Calculated properties

Crystal & Space group & Theory & Remark & Result & experiment \\
\hline
BaBS3 & P21/c & r²SCAN & - & bulk modulus B0 23 GPa & - \\
MgMnO3 & R-3 & r2SCAN+U & - & crystallographic density Dx 4.37 g/cm³; energy relative to competing phases -5 meV atom⁻¹ & - \\
Na2MgBr4 & Cmmm & r²SCAN & - & cell volume per atom 28.6 Å³/atom & - \\
Zr3Co & Cmcm & r²SCAN & - & E_f -0.14 eV per atom & - \\
CdAsP & I212121 & r²SCAN & - & crystallographic density Dx 5.06 g/cm³; energy relative to competing phases 30 meV atom⁻¹; cohesive energy 2.59 eV per atom & - \\
Ba2NiUO6 (111) surface & Fm-3m & r2SCAN+U & may be polar & surface energy σ 1.40 J/m2 & - \\
V3Zn2N & P4132 & r²SCAN & - & crystallographic density Dx 7.13 g/cm³; energy relative to competing phases -40 meV atom⁻¹; cohesive energy 4.27 eV per atom; electronic density of states at the Fermi level N(EF) 0.27 per eV per atom & - \\
ThAsTe & P4/nmm & r2SCAN+rVV10 & - & calculated band-gap energy 0.00 eV & - \\
Ba4P2O & I4/mmm & r2SCAN+rVV10 & - & bulk modulus B0 47 GPa & - \\
TiO(SO4) & C2/c & r²SCAN & - & cell volume per atom 12.0 Å³/atom & TiO(SO4) (Pnma): volume 12.95 Å³/atom (298 K, diffraction) \\
BaSe2O5 & P21/c & r²SCAN & - & cell volume per atom 16.4 Å³/atom & - \\
Na2P & C2/m & r²SCAN & - & cell volume per atom 22.1 Å³/atom & - \\